DFT results

Experimentally, unstrained BN (hexagonal layered (h-BN), P63/mmc) has a highest zone-centre phonon of 1365 cm⁻¹ (powder, Raman spectroscopy). With PBE, we obtain for wurtzite BN (+2.4% [1-100] uniaxial strain) (remark: without LO-TO splitting) a highest-frequency Γ mode without LO–TO splitting of 1098 1/cm. With CHGNet 0.3.0 (machine-learned potential), we obtain for Ni3K2SbO8 (#166) (remark: without LO-TO splitting) a highest-frequency Γ mode without LO–TO splitting of 631 1/cm. With EAM (force field), we obtain for Al3Ni2 (#164) (in the Pt2Al3 lattice) (remark: without LO-TO splitting) a highest-frequency Γ mode without LO–TO splitting of 309 1/cm. Calculations on TaTi (#65) (-2.4% [100] uniaxial strain) with CHGNet 0.3.0 (machine-learned potential) (remark: without LO-TO splitting) yield a highest-frequency Γ mode without LO–TO splitting of 147 1/cm. Calculations on ZnMgO2 (#31) with PBE (remark: without LO-TO splitting) yield a highest-frequency Γ mode without LO–TO splitting of 599 1/cm. Calculations on NaCaAlAs2 (Pmmm) with PET-OMat-S (machine-learned potential) (remark: doubtful: it relaxed to a cell whose proportions differ from the given one's by over 8%; without LO-TO splitting) yield a highest-frequency Γ mode without LO–TO splitting of 282 1/cm. In the lab, unstrained TiSrO3 (cubic perovskite, Pm-3m) shows a highest zone-centre phonon of 546.1 cm⁻¹ (single crystal, 300 K, FTIR reflectivity). Calculations on cubic perovskite TiSrO3 (-3% [001] uniaxial strain, lateral dimensions fixed) with PBEsol (remark: without LO-TO splitting) yield a highest-frequency Γ mode without LO–TO splitting of 613 1/cm. With PBE, we obtain for Mg4SeTe3 (P3m1) (remark: without LO-TO splitting) a highest-frequency Γ mode without LO–TO splitting of 293 1/cm. With PBE, we obtain for Pb2TiSnO6 (P4/mmm) (remark: without LO-TO splitting) a highest-frequency Γ mode without LO–TO splitting of 740 1/cm. Experiment gives unstrained Mg2SiO4 (spinel, Fd-3m) a highest zone-centre phonon of 837 cm⁻¹ (powder, micro-Raman). Calculations on Mg2SiO4 (P-3m1) (-3% biaxial strain in the (10-10) plane) with PBEsol (remark: without LO-TO splitting) yield a highest-frequency Γ mode without LO–TO splitting of 1004 1/cm. With PET-OMat-S (machine-learned potential), we obtain for VTi2WO8 (#6) (remark: without LO-TO splitting) a highest-frequency Γ mode without LO–TO splitting of 798 1/cm. With MACE-MPA-0 (machine-learned potential), we obtain for ZnSiTe3 (R3c) (remark: without LO-TO splitting) a highest-frequency Γ mode without LO–TO splitting of 256 1/cm. Calculations on TiCoPtCu (Pmmm) with EAM (force field) (remark: doubtful: it relaxed to a cell whose proportions differ from the given one's by over 8%; without LO-TO splitting) yield a highest-frequency Γ mode without LO–TO splitting of 301 1/cm. With PET-OMat-S (machine-learned potential), we obtain for InBi2Ga3N6 (P31m) (remark: without LO-TO splitting) a highest-frequency Γ mode without LO–TO splitting of 597 1/cm. Calculations on PdTe2 (#164) (under an applied pressure of 8 GPa) with TPSS (remark: without LO-TO splitting) yield a highest-frequency Γ mode without LO–TO splitting of 197 1/cm. As measured, CaF2 (Fm-3m) has a highest zone-centre phonon of 323 cm⁻¹ (fluorite, single crystal, 300 K, Raman spectroscopy). Calculations on CaF2 (#225) with PET-OMAD-S (machine-learned potential) (remark: without LO-TO splitting) yield a highest-frequency Γ mode without LO–TO splitting of 317 1/cm. With PBEsol, we obtain for AlGaNa2O4 (#164) (remark: without LO-TO splitting) a highest-frequency Γ mode without LO–TO splitting of 706 1/cm. With PBE, we obtain for TiNbSi2 (#47) (remark: without LO-TO splitting) a highest-frequency Γ mode without LO–TO splitting of 389 1/cm. With LDA, we obtain for Ge4SSe3 (#74) (remark: without LO-TO splitting) a highest-frequency Γ mode without LO–TO splitting of 195 1/cm. In the lab, SiC (3C (zinc blende), F-43m) at ambient pressure shows a highest zone-centre phonon of 797.5 cm⁻¹ (292 K, FTIR reflectance). Calculations on 3C-SiC (under an applied pressure of 7.5 GPa) with PW91 (remark: without LO-TO splitting) yield a highest-frequency Γ mode without LO–TO splitting of 804 1/cm. Calculations on Mg4As2Te (P4/mmm) with MACE-MPA-0 (machine-learned potential) (remark: without LO-TO splitting) yield a highest-frequency Γ mode without LO–TO splitting of 298 1/cm. With PBEsol, we obtain for SnHfO4 (#14) (+3% [001] uniaxial strain) (remark: without LO-TO splitting) a highest-frequency Γ mode without LO–TO splitting of 755 1/cm. With PET-MAD-S 1.6 (machine-learned potential), we obtain for PdIr2 (#139) (remark: without LO-TO splitting) a highest-frequency Γ mode without LO–TO splitting of 189 1/cm. Calculations on MgGeN2 (P3m1) (at 2 GPa) with PBEsol (remark: without LO-TO splitting) yield a highest-frequency Γ mode without LO–TO splitting of 826 1/cm.